formula  symmetry  case  measured  theory  remark  result
Rh2Cu  I4/mcm, #140  (101) surface plane, 3.7 Å slab  -  DFT (PBE)  -  surface energy 1.53 J/m2
TiBiSc2O6  R3, #146  -  -  DFT (PBEsol)  -  largest spin moment on one atom 0.295 μB
CSi5  C2/m  -  -  r2SCAN meta-GGA  -  density of states within about 0.4 eV of the Fermi level 0.045 states/eV per atom
MnFe2Ni3  Pmmm, #47  -  -  MACE-MPA-0 (machine-learned potential)  -  volume 11.5 Å³/atom
NbRu3Al2  Cmmm, #65  (010) surface plane, 12.7 Å slab  -  DFT (PBEsol)  -  density of states within about 0.2 eV of the Fermi level 0.460 states/eV per atom
paraelectric cesium dihydrogen phosphate  -  -  formation enthalpy = -374 kcal/mol (298 K)  r2SCAN+D3(BJ)  doubtful: it includes the strain energy of another functional's geometry  energy of formation -1.99 eV/atom
rock salt tin monophosphide  Fm-3m, #225  (001) surface plane, 11.2 Å slab  -  SevenNet-0 (machine-learned potential)  -  surface energy 0.27 J/m2
iron  Fm-3m, #225  (111) surface plane, 11.8 Å slab  -  DFT (PBE)  doubtful  density of states within about 0.2 eV of the Fermi level 2.092 states/eV per atom
CsTeSeO6  Imma, #74  neutral Cs vacancy (V_Cs), periodic cell with 36 atoms  -  DFT (PBEsol)  -  density of states within about 0.4 eV of the Fermi level 0.112 states/eV per atom
Al6P4SbAs  Cm, #8  -  -  PET-MAD-S 1.6+D3(BJ) (machine-learned potential)  -  bulk modulus 73 GPa
Ni3Al4  C2/m, #12  (001) surface plane, 12.4 Å slab  -  DFT (PBEsol)  -  mean distance to the nearest neighbour 2.413 Å; distance between the film's outermost nuclei 10.97 Å; shortest distance between two atoms 2.315 Å
3R-molybdenum disulphide  -  sheet, N = 2 layers  MoS2 (2H monolayer, P63/mmc): ionisation energy = 6.02 eV (monolayer, UPS)  DFT (PBEsol)  doubtful  ionization energy 5.49 eV